Calculated properties

At the GGA-PBEsol level, Al3Ga2InAs6 (space group No. 156) shows a G_Hill of 36.68 GPa, a VRH Young's modulus of 93.24 GPa, a C11 of 121.1 GPa, a C12 of 46.30 GPa and a C13 of 32.93 GPa.
According to PET-OMat-S (machine-learned potential), chalcopyrite TlAgTe2 has a G_Hill of 11.89 GPa, a VRH Young's modulus of 31.79 GPa, a C11 of 40.71 GPa, a C12 of 27.73 GPa, a C13 of 28.36 GPa and a C33 of 42.93 GPa.
According to SevenNet-0 (machine-learned potential), MnCo2Ga3 (space group P4/mmm) (remark: doubtful: it relaxed to a cell whose proportions differ from the given one's by over 8%) has a G_Hill of 49.03 GPa, a VRH Young's modulus of 129.7 GPa, a C11 of 167.9 GPa, a C12 of 111.9 GPa, a C13 of 110.2 GPa and a C33 of 123.3 GPa.
At the PET-OMAD-S (machine-learned potential) level, Sn2PdPt3Y2 (space group No. 156) shows a G_Hill of 51.89 GPa, a VRH Young's modulus of 137.4 GPa, a C11 of 211.3 GPa, a C12 of 118.3 GPa, a C13 of 80.57 GPa and a C33 of 196.9 GPa.
At the GGA-PBEsol level, LiCsGeF6 (space group No. 149) shows a G_Hill of 12.44 GPa, a VRH Young's modulus of 32.50 GPa, a C11 of 44.97 GPa, a C12 of 19.33 GPa and a C13 of 17.91 GPa.
At the PET-OMat-S (machine-learned potential) level, GaMg3N3 (space group No. 194) shows a G_Hill of 42.50 GPa, a VRH Young's modulus of 110.3 GPa, a C11 of 138.3 GPa, a C12 of 69.10 GPa, a C13 of 47.14 GPa and a C33 of 220.7 GPa.
According to EAM (force field), Cu5AgNi (space group No. 160) has a G_Hill of 30.43 GPa, a VRH Young's modulus of 84.25 GPa, a C11 of 163.7 GPa, a C12 of 94.80 GPa, a C13 of 87.94 GPa and a C33 of 234.5 GPa.
At the r²SCAN level, Si3Bi4 (space group No. 215) shows a G_Hill of 20.44 GPa, a VRH Young's modulus of 52.84 GPa, a C11 of 63.58 GPa, a C12 of 31.82 GPa and a C44 of 24.21 GPa.
At the SevenNet-l3i5 (machine-learned potential) level, MnTi7Ta4Hf4 (space group No. 215) shows a G_Hill of 14.62 GPa, a VRH Young's modulus of 42.25 GPa, a C11 of 142.3 GPa, a C12 of 120.5 GPa, a C44 of 17.81 GPa and a Hill-averaged Poisson ratio of 0.445.
According to SevenNet-0 (machine-learned potential), PbAg2Te3 (space group No. 36) has a G_Hill of 3.14 GPa, a VRH Young's modulus of 9.12 GPa, a Hill-averaged Poisson ratio of 0.451, a polycrystalline longitudinal sound velocity of 2.395 km/s, a transverse acoustic velocity vT in polycrystalline form of 0.717 km/s and a Debye characteristic temperature from elastic data of 73.34 K.
At the GFN1-xTB (tight binding) level, In6PAs5 (space group C222) shows a G_Hill of 15.07 GPa, a VRH Young's modulus of 41.41 GPa, a Hill-averaged Poisson ratio of 0.374, an estimated Vickers hardness (empirical correlation) of 2.276 GPa, a polycrystalline longitudinal sound velocity of 3.708 km/s and a transverse acoustic velocity vT in polycrystalline form of 1.664 km/s.
At the PET-OMat-S (machine-learned potential) level, AlIn2YN4 (space group No. 12) shows a G_Hill of 87.49 GPa, a VRH Young's modulus of 222.1 GPa, a Hill-averaged Poisson ratio of 0.269, a polycrystalline longitudinal sound velocity of 6.417 km/s, a transverse acoustic velocity vT in polycrystalline form of 3.607 km/s and a Debye characteristic temperature from elastic data of 516.3 K.
At the PET-OMAD-S (machine-learned potential) level, VLuN2 (space group No. 194) shows a G_Hill of 181.8 GPa, a VRH Young's modulus of 437.1 GPa, a C11 of 505.5 GPa, a C12 of 132.1 GPa, a C13 of 98.24 GPa and a C33 of 535.0 GPa.
At the PET-MAD-S 1.6+D3(BJ) (machine-learned potential) level, C6H8I4Hg2N2 (space group No. 2) shows a G_Hill of 4.25 GPa, a VRH Young's modulus of 11.13 GPa and a Hill-averaged Poisson ratio of 0.309.
At the PET-OMat-S+D3(BJ) (machine-learned potential) level, C4Cl3CoO4Ge (space group No. 146) shows a G_Hill of 4.06 GPa, a VRH Young's modulus of 10.46 GPa, a C11 of 13.45 GPa, a C12 of 6.69 GPa, a C13 of 2.84 GPa and a C33 of 22.62 GPa.
At the MACE-MPA-0 (machine-learned potential) level, Zn4O3Se (space group No. 121) (in the Zn4O3S lattice) shows a G_Hill of 31.12 GPa, a VRH Young's modulus of 86.37 GPa, a C11 of 156.4 GPa, a C12 of 119.9 GPa, a C13 of 116.0 GPa and a C33 of 140.3 GPa.
According to EAM (force field), Ni7Fe (space group No. 187) has a G_Hill of 67.39 GPa, a VRH Young's modulus of 176.0 GPa, a C11 of 281.2 GPa, a C12 of 138.4 GPa, a C13 of 71.78 GPa and a C33 of 248.2 GPa.
According to PET-OMat-S (machine-learned potential), Co3FeHf2 (space group No. 194) has a G_Hill of 67.74 GPa, a VRH Young's modulus of 176.4 GPa, a C11 of 236.8 GPa, a C12 of 78.26 GPa, a C13 of 109.3 GPa and a C33 of 280.7 GPa.
According to BEEF-vdW, Cd5MgS4Te2 (space group No. 156) has a G_Hill of 13.72 GPa, a VRH Young's modulus of 37.16 GPa, a C11 of 60.78 GPa, a C12 of 34.88 GPa, a C13 of 29.52 GPa and a C33 of 71.61 GPa.
According to GGA-PBEsol, Al2GaInO6 (space group No. 8) has a G_Hill of 33.86 GPa, a VRH Young's modulus of 91.89 GPa, a Hill-averaged Poisson ratio of 0.357, a polycrystalline longitudinal sound velocity of 5.347 km/s and a transverse acoustic velocity vT in polycrystalline form of 2.521 km/s.
According to MACE-MPA-0 (machine-learned potential), CoRuZrHf (space group No. 216) has a G_Hill of 53.63 GPa, a VRH Young's modulus of 144.5 GPa, a C11 of 236.9 GPa, a C12 of 118.3 GPa, a C44 of 50.12 GPa and a Hill-averaged Poisson ratio of 0.347.
According to Stillinger-Weber (force field), ZnSe (space group R3m) has a G_Hill of 27.06 GPa, a VRH Young's modulus of 70.96 GPa, a C11 of 100.5 GPa, a C12 of 45.31 GPa, a C13 of 42.39 GPa and a C33 of 103.2 GPa. When ZnSe (F-43m) is measured, the shear modulus is 29.1 GPa and the Young's modulus is 69 GPa.
According to SevenNet-l3i5 (machine-learned potential), Al2Cu2GeO6 (space group No. 12) has a G_Hill of 52.00 GPa, a VRH Young's modulus of 137.6 GPa, a Hill-averaged Poisson ratio of 0.323, a polycrystalline longitudinal sound velocity of 6.540 km/s, a transverse acoustic velocity vT in polycrystalline form of 3.347 km/s and a Debye characteristic temperature from elastic data of 496.4 K.
According to r2SCAN+D3(BJ), Cu2Te (space group P21/c) has a G_Hill of 26.69 GPa, a VRH Young's modulus of 72.01 GPa, a ΔE (vs. C2/m phase) of 53.42 meV per atom, a Hill-averaged Poisson ratio of 0.349, a polycrystalline longitudinal sound velocity of 3.753 km/s and a transverse acoustic velocity vT in polycrystalline form of 1.807 km/s.